Computed values

Formula & Symmetry & System & Method & Remark & Electron effective mass m* [mₑ] & lab value \\
\hline
SrPbTi2O6 & Pmm2 & -2.25% biaxial strain in the (010) plane, other dimensions held & PBE & doubtful & 0.61 & - \\
In2AlP2As & P3m1 & +1.5% biaxial strain in the (0001) plane & r²SCAN & - & 0.08 & - \\
monoclinic Zn2GeSiN4 & P2_1 & strained +6.75% in shear between [001] and [010] & PBEsol & - & 0.26 & - \\
cubic SrTiO3 & - & at 2 GPa & PBEsol & - & 0.53 & SrTiO3 (Pm-3m): electron mass = 1.5 mₑ (a cyclotron mass, at a low temperature, by quantum oscillations, on electron-doped single crystals) \\
Li2TiMoO6 & R3 & - & AM05 & doubtful & 2.57 & - \\
rhombohedral Ga4TeSeS2 & R3m & - & PBE+D4 & - & 0.13 & - \\
monoclinic Ga3AlO6 & Cm & - & LDA & - & 0.27 & - \\
cubic Si3As4 & P-43m & - & PBE & - & 0.29 & - \\
orthorhombic Ba3Ti2O7 & Fmm2 & +2% biaxial (001) strain at constant perpendicular cell length & PBE & - & 1.15 & - \\
orthorhombic BaTeF6 & Fdd2 & uniaxial strain ∥ [010]: +1% & PBEsol & - & 3.50 & - \\
Mo2SeS3 & - & sheet, -1.6% uniaxial strain along a shortest lattice vector & PBE & - & 0.61 & - \\
tetragonal BaSrScTaO6 & P4/nmm & - & PBEsol & - & 0.54 & - \\
monoclinic ZrSnHf2Si2O12 & C2 & uniaxially strained by -3% along [010], zero transverse strain & LDA & - & 0.84 & - \\
rhombohedral Ge3Si7 & R3m & - & PBEsol & - & 0.26 & - \\
tetragonal TiSi5N8 & I-4 & at 9 GPa & GFN1-xTB (tight binding) & - & 3.52 & - \\
trigonal Ga5AlP6 & P3m1 & - & LDA & doubtful & 0.31 & - \\
rhombohedral MoSTe & R3m & - & PBE+D3(BJ) & - & 0.57 & - \\
orthorhombic HfGeO4 & Cmmm & - & TPSS & - & 0.32 & - \\
orthorhombic AlNbO4 & Cmmm & +2% (001) biaxial strain & rSCAN & - & 0.86 & - \\
tetragonal HfSi5N8 & I-4 & - & rev-vdW-DF2 & - & 0.78 & - \\
AgHgAsS3 & Cc & -4.5% biaxial strain in the (001) plane, other dimensions held & r²SCAN & - & 0.84 & - \\
rhombohedral NaTaO3 & R3c & - & PBE & - & 0.56 & - \\
orthorhombic BaSrSnTiO6 & Pmm2 & - & LDA & - & 0.61 & - \\
monoclinic In8TeSeS6 & Cm & -1% (010) biaxial strain & r²SCAN & - & 0.39 & - \\